Computed values

crystal  space group  system  theory  result  measured
FeSi (iron silicide)  P21/c  without spin polarization  DFT (r2SCAN)  theoretical energy band gap 0.00 eV  FeSi (cubic, P213): band gap 0.06 eV (approximate, below 100 K; gap closes at higher temperature)
Pb5S4Br2  C2/m  -  hybrid DFT (HSE06)  theoretical minimum vertical gap between the valence and conduction bands 1.48 eV  -
SrCoSi2O6  C2/c  pH: 7  a Pourbaix diagram (r2SCAN+U, with tabulated energies of ions and oxides)  aqueous decomposition free energy ΔG_pbx at 0.6 V and pH 7 0.11 eV per atom; fraction of non-O, non-H atoms dissolved or released as gas at pH 7 and 0.6 V 100 %; volume of O-bearing solid corrosion products normalized to the volume of material consumed (pH 7, 0.6 V) 0.0  -
Mn3CuN (manganese copper nitride)  P4/mmm  -  DFT (r2SCAN)  average volume per atom 12.2 Å3/atom  -
franklinite (ZnFe2O4)  -  -  DFT (r2SCAN)  incompressibility 183 GPa  bulk modulus 182.4 GPa (from ultrasonic elastic constants of Li et al.)
SnO (tin oxide)  Cmcm  -  DFT-PBE  total magnetic moment per atom 0.00 μ_B/atom  -
Ti2NiAs2 (titanium nickel arsenide)  P63/mmc  -  DFT-PBE  ρ 6.50 g/cc; ΔE vs. competing phases 66 meV/atom; atomization energy per atom 5.02 eV per atom; N(EF) 0.26 per eV per atom  -
CrCl2 (chromium chloride)  C2/m  -  r2SCAN+U+rVV10  maximum on-site magnetic moment 3.45 μ_B; μ0M 0.00 T; ferromagnetic stabilization energy relative to the lowest competing magnetic order -11.3 meV per magnetic atom  CrCl2 (distorted rutile, Pnnm): ordered moment 3.86 μB (for Cr)
Na2Ir3CuB4 (sodium iridium copper boride)  C2  -  DFT-PBE  average volume per atom 14.1 Å3/atom  -
Ba2LaInSe5 (barium lanthanum indium selenide)  Cmc21  -  DFT (r2SCAN)  average volume per atom 31.7 Å3/atom  -
KNiCl3  Pnma  -  r2SCAN+U  maximum on-site magnetic moment 1.65 μ_B; μ0M 0.00 T; ferromagnetic stabilization energy relative to the lowest competing magnetic order -105 meV per magnetic atom  -
γ-FeO(OH)  Cmc21  -  r2SCAN+U  maximum on-site magnetic moment 3.97 μ_B; μ0M 0.00 T; ferromagnetic stabilization energy relative to the lowest competing magnetic order -102 meV per magnetic atom  FeO(OH) (Pnma): ordered moment 4.45 μB (powder, for Fe, neutron diffraction); FeO(OH) (α, goethite, Pnma): saturation magnetisation 0.0025 T (298 K, approximate, weak ferromagnetism of antiferromagnet)
Sr2MgZr2O7 (strontium magnesium zirconium oxide)  Cmc21  -  the learned potential PET-MAD, at its own relaxed structure and not DFT's  mean atomic volume of the MLFF-optimized structure 13.70 Å3/atom; ML-potential energy of formation for structures optimised with the same potential -3.333 eV per atom; energy relative to competing phases from a machine-learning potential at its own optimized geometries 173 meV/atom  -
γ-PdCl2  P21/c  start: r²SCAN  GW (G0W0 from r2SCAN)  theoretical energy band gap 2.04 eV  -
KLuS2 (potassium lutetium sulfide)  R-3m  -  hybrid DFT (HSE06)  theoretical minimum vertical gap between the valence and conduction bands 4.27 eV; ρ 4.63 g/cc  -
MnHfO3  R-3  -  DFT (r2SCAN)  average volume per atom 12.1 Å3/atom  -
PdMoF8 (palladium molybdenum fluoride)  Ima2  -  r2SCAN+U  ρ 3.83 g/cc; ΔE vs. competing phases 94 meV/atom  -
LiCaP (lithium calcium phosphide)  P63/mmc  -  LAK  average volume per atom 19.3 Å3/atom  -
Rb3NiO3 (rubidium nickel oxide)  Amm2  -  DFT (r2SCAN)  average volume per atom 20.8 Å3/atom  -
La2CuSnO6 (lanthanum copper tin oxide)  P21/c  element: Cu  PBEsol+U+V  mean linear-response U 9.35 eV; mean linear-response V (metal–ligand) 0.76 eV; d character of the VBM (PBEsol+U+V) 8 %  -
ScMoN3 (scandium molybdenum nitride)  Pnma  -  DFT (r2SCAN)  total magnetic moment per atom 0.00 μ_B/atom  -
Gd-Mg-Cu compound Gd4Mg2Cu3  Cmmm  -  DFT (r2SCAN)  average volume per atom 24.0 Å3/atom  -
Ti2Fe2GeAs  Pmc21  -  DFT (r2SCAN)  average volume per atom 14.2 Å3/atom  -
BeHF  I-4m2  -  DFT (r2SCAN)  total magnetic moment per atom 0.00 μ_B/atom  -